Simulation summary

compound  symmetry  system  functional  remark  result  measured
rhombohedral Sb₂Te₃  No. 166  -  HSE06+D3  -  atomic volume 32.1 Å³ per atom  volume 31.97 Å³/atom (302 K, diffraction)
Ag₃SbTe₄  No. 12  -  PET-MAD-S 1.6 (machine-learned potential)  -  lowest optical phonon frequency at Γ (imaginary shown as negative) 26.25 cm⁻¹  -
Nb3Mn5Co3Ga  P3m1  -  HSE06  -  density of states within about 0.4 eV of the Fermi energy 0.665 states/eV per atom  -
Zr4N2O5  I4cm  -  PBEsol  -  calculated minimum vertical band gap 2.451 eV  -
ZnIr₂Ge  No. 225  -  RPA@PBEsol  doubtful: it includes the strain energy of another functional's geometry  ΔE_f -0.18 eV/atom  -
KAg₃CdC₆N₆  No. 149  +1.5% biaxial strain in the (0001) plane  PBEsol  -  calculated minimum vertical band gap 2.288 eV  -
BaZrHf₂O₇  No. 5  -  HSE06  -  density 7.957 g/cm^3; mean distance to the closest neighbouring atom 2.092 Å; a-axis lattice constant 7.276 Å; lattice parameter b 7.435 Å; unit-cell parameter c 5.382 Å; conventional unit-cell parameter β 90.33 °  -
BP  No. 136  -  PBEsol  -  calculated minimum vertical band gap 1.212 eV  BP (F-43m): smallest direct gap 4.25 eV (film, photo- and electroreflectance)
Lu₃O₈  No. 189  on the lattice of U3O8  PBEsol  -  lowest optical phonon frequency at Γ (imaginary shown as negative) -170.5 cm⁻¹  -
InGaPSb  No. 17  -  PET-MAD-S 1.6 (machine-learned potential)  -  Voigt–Reuss–Hill shear modulus 29.13 GPa; VRH-averaged elastic modulus E 74.35 GPa; ν_H 0.276; empirically estimated Vickers hardness 4.399 GPa; aggregate compressional wave velocity V_P 4.273 km s⁻¹; transverse elastic wave velocity in the polycrystal 2.376 km s⁻¹  -
CuVAl  No. 107  -  r²SCAN  -  atomic volume 13.1 Å³ per atom  -
ZrTiPd₂Si₂  No. 160  +2.4% biaxial strain in the (11-20) plane  PBEsol  -  E_onset (α = 10 μm⁻¹) 1.436 eV; reflectance at 589 nm 59.49 %; refractive index at 589 nm 5.064; extinction coefficient k at 589 nm 3.637; refractive index at 193 nm 1.225; extinction coefficient k at 193 nm 2.607  -
LaPd2Al2  P4/nmm  +1.5% biaxial strain in the (001) plane  optPBE-vdW  -  E(ε) − E(0) 1.500 meV per atom; mean biaxial stress (tension positive) 1.118 GPa  -
Ti₂CrCN₂  No. 42  at 4 GPa  PET-OMat-S (machine-learned potential)  -  atomic volume 9.4 Å³ per atom  -
Pb₂SnSTe₂  No. 139  at 4.5 GPa  PBEsol  -  atomic volume 28.1 Å³ per atom  -
BiTeSe₃  No. 11  at 6 GPa  OFR2  -  reflectance at 589 nm 57.32 %; refractive index at 589 nm 4.770; extinction coefficient k at 589 nm 3.379; refractive index at 193 nm 0.962; extinction coefficient k at 193 nm 1.680  -
CrPt4CoP  P4/mmm  on the lattice of CrPt4PdP  r²SCAN  -  mean distance to the closest neighbouring atom 2.549 Å; average distance from the Co site to its 12 nearest neighbors 2.752 Å  -
WRhNi2  P4/mmm  on the lattice of TaRhNi2  LDA  -  density of states within about 0.2 eV of the Fermi energy 1.366 states/eV per atom; Fermi velocity averaged over the Fermi surface 2.179 10⁵ m/s; maximum spin magnetic moment on a single atom 0.000 μB  -
TiMnPdCd  Pmmm  +1.5% biaxial strain in the (010) plane  LDA  doubtful  density of states within about 0.2 eV of the Fermi energy 0.833 states/eV per atom; Fermi velocity averaged over the Fermi surface 2.612 10⁵ m/s; spin polarization ratio near the Fermi energy -56.18 %; maximum spin magnetic moment on a single atom 2.282 μB  -
Cd4Zn6TeS3Se6  Pm  -  HSE06  -  calculated minimum vertical band gap 1.828 eV  -
ZrIrSi  No. 62  -  r2SCAN+SOC  -  ΔE_f -1.20 eV/atom  -
NiAl₃  No. 47  -2.4% biaxial strain in the (010) plane, other dimensions held  PBEsol  -  density of states within about 0.2 eV of the Fermi energy 0.392 states/eV per atom; Fermi velocity averaged over the Fermi surface 7.390 10⁵ m/s; E(ε) − E(0) 14.46 meV per atom; mean biaxial stress (tension positive) -7.412 GPa  -
SrCa₃SiGe  No. 1  -  PBEsol  -  electron band mass 0.19 mₑ  -
SrTa₄O₁₁  No. 182  -  HSE06  -  calculated VBM–CBM gap 5.05 eV  -
Ti₂Cr  No. 139  -1.5% biaxial strain in the (001) plane  TASK  -  density of states within about 0.2 eV of the Fermi energy 1.431 states/eV per atom; Fermi velocity averaged over the Fermi surface 2.729 10⁵ m/s  -
MgCuZn₂Se₄  No. 121  -  r²SCAN  -  a-axis lattice constant 5.647 Å; unit-cell parameter c 11.54 Å; density 4.825 g/cm^3; mean distance to the closest neighbouring atom 2.431 Å; shortest Cu–neighbor distance in the first coordination shell 2.397 Å; longest Cu–X distance (X = first-shell neighbor) 2.397 Å  -
Hf3Fe2Ni  P4/mmm  -  vdW-DF3-opt1  -  density of states within about 0.4 eV of the Fermi energy 0.774 states/eV per atom  -
NaMnSnO₄  No. 63  -  PBE+U  -  ΔE_f -1.87 eV/atom  -
CoPdB₂  No. 26  -  AM05  -  density of states within about 0.2 eV of the Fermi energy 0.568 states/eV per atom  -
La2CuAu3Sn4  P-4m2  -0.8% biaxial strain in the (110) plane  r²SCAN  -  a-axis lattice constant 4.595 Å; unit-cell parameter c 11.21 Å; density 9.870 g/cm^3; mean distance to the closest neighbouring atom 2.840 Å; shortest Sn–neighbor distance in the first coordination shell 2.640 Å; longest Sn–X distance (X = first-shell neighbor) 2.791 Å  -
WCu₇  No. 225  -  r²SCAN  -  density of states within about 0.2 eV of the Fermi energy 0.959 states/eV per atom; Voigt–Reuss–Hill shear modulus 57.36 GPa; VRH-averaged elastic modulus E 155.3 GPa; c11 216.5 GPa; c12 156.9 GPa; c44 88.78 GPa  -
Hf2FeIr2CoGa2  P-4m2  -  r²SCAN  doubtful; without LO-TO splitting  highest phonon wavenumber at q = 0 (without LO–TO splitting) 217 cm⁻¹  -